Simulation summary

Calculations on Ge₃Hf₄SiZr₄ (No. 107) with r2SCAN yield an average volume per atom of 19.8 Å³/atom.

Calculations on CuGeSb (No. 198) with mBEEF yield an average volume per atom of 18.9 Å³/atom.

Calculations on GaMg₂O₆Pt (No. 146) with LDA yield an average volume per atom of 9.9 Å³/atom.

Calculations on Cl₄CuIn (No. 82) with r2SCAN yield an average volume per atom of 27.0 Å³/atom.

With r2SCAN, we obtain for CuPdZn (No. 107) an average volume per atom of 13.2 Å³/atom.

With MS0, we obtain for Al₃SbSe₂ (No. 71) (under 0.5 GPa) an average volume per atom of 21.0 Å³/atom.

With AM05, we obtain for Nb3Rh (Pm-3n) an average volume per atom of 16.6 Å³/atom. Measurements on it find a volume of 16.73 Å³/atom (diffraction).

Calculations on BrCl₅Na₂Th (No. 8) with r²SCAN+D3(BJ)-ATM yield an average volume per atom of 29.5 Å³/atom.

With HSE06+D3(BJ), we obtain for GaIn₃Se₂Te₂ (No. 8) an average volume per atom of 30.0 Å³/atom.

With LDA, we obtain for CLu₂S (No. 194) an average volume per atom of 16.6 Å³/atom.

With PBEsol, we obtain for ordered Sr₁.₇₅Ca₀.₂₅As (No. 12) an average volume per atom of 30.9 Å³/atom.

Calculations on In₂Ni (No. 123) with HSE06 yield an average volume per atom of 19.5 Å³/atom.

With r2SCAN, we obtain for Ba₂PoTe (No. 123) an average volume per atom of 45.4 Å³/atom.

Calculations on C₃NbTaTi (No. 99) with LDA yield an average volume per atom of 10.5 Å³/atom.

Calculations on Cd₂MgTe₆Zn₃ (No. 1) with r2SCAN yield an average volume per atom of 31.5 Å³/atom.

With HSE06, we obtain for N₅RuTa₃V (No. 156) an average volume per atom of 10.2 Å³/atom.

With SCAN+rVV10, we obtain for SeTa₂ (No. 129) an average volume per atom of 18.8 Å³/atom. Experiment gives it a volume of 18.67 Å³/atom (diffraction).

Calculations on Ag₂KSSbSe₃ (No. 8) with PET-MAD-S 1.6 (machine-learned potential) (remark: doubtful: it relaxed to a cell whose proportions differ from the given one's by over 8%) yield an average volume per atom of 28.1 Å³/atom.

With HISS, we obtain for CuNb₃O₈ (No. 15) an average volume per atom of 11.6 Å³/atom. Experiment gives CuNb3O8 (P21/c) a volume of 11.67 Å³/atom (diffraction).

With LDA, we obtain for TiIr2Al (I4/mmm) an average volume per atom of 13.8 Å³/atom.

Calculations on NRu₂Zr (No. 65) with r2SCAN yield an average volume per atom of 14.0 Å³/atom.

Calculations on H₂PdZr₂ (No. 139) with HISS (remark: doubtful: it relaxed to a cell whose proportions differ from the given one's by over 8%) yield an average volume per atom of 12.9 Å³/atom.

Calculations on TaW3Mo4 (Pmmm) with LDA yield an average volume per atom of 15.4 Å³/atom.

Calculations on GaPtSrY (No. 38) with HSE06 yield an average volume per atom of 26.4 Å³/atom.

Calculations on CPbV₂ (No. 194) with PBEsol yield an average volume per atom of 13.9 Å³/atom.

Calculations on MgMnCo4Au2N2 (I4/mmm) with HISS yield an average volume per atom of 12.7 Å³/atom.

With PBEsol, we obtain for ordered In₀.₂₅Al₀.₇₅As (No. 215) (uniaxial strain ε = +1.6% along [001]) an average volume per atom of 24.2 Å³/atom.

Calculations on fluorite CaF₂ with r²SCAN+D4 yield an average volume per atom of 13.4 Å³/atom. Measurements on it find a volume of 13.59 Å³/atom (diffraction).

Calculations on F₆FeSc (No. 148) with r2SCAN (remark: doubtful: two programs disagree under PBEsol) yield an average volume per atom of 14.0 Å³/atom.

With PET-OMAD-S (machine-learned potential), we obtain for inverse perovskite CInSc₃ an average volume per atom of 18.3 Å³/atom.

Calculations on HgSnS2 (P63mc) with rVV10 yield an average volume per atom of 27.4 Å³/atom.

With r2SCAN, we obtain for Ga₂GeMgN₄ (No. 121) an average volume per atom of 11.6 Å³/atom.